Simulation summary

lithiophilite (LiMnPO4); B3LYP; a: 10.555 Å; b-axis lattice constant: 6.133 Å; unit-cell parameter c: 4.770 Å [lab value: a = 10.456 Å (olivine, powder XRD, on the paper's own axes)]
L21 Cu2NiSn; vdW-DF-cx; a: 5.995 Å [lab value: a = 5.958 Å (Cu2MnAl type)]
CdCr2S4 thiospinel; DFT-HSE06; a: 10.283 Å [lab value: a = 10.21 Å (spinel)]
orthoferrite YFeO3; optB86b-vdW; a: 5.618 Å; b-axis lattice constant: 7.547 Å; unit-cell parameter c: 5.236 Å [lab value: a = 5.601, b = 7.613, c = 5.285 Å (295 K, powder XRD, on the paper's own axes)]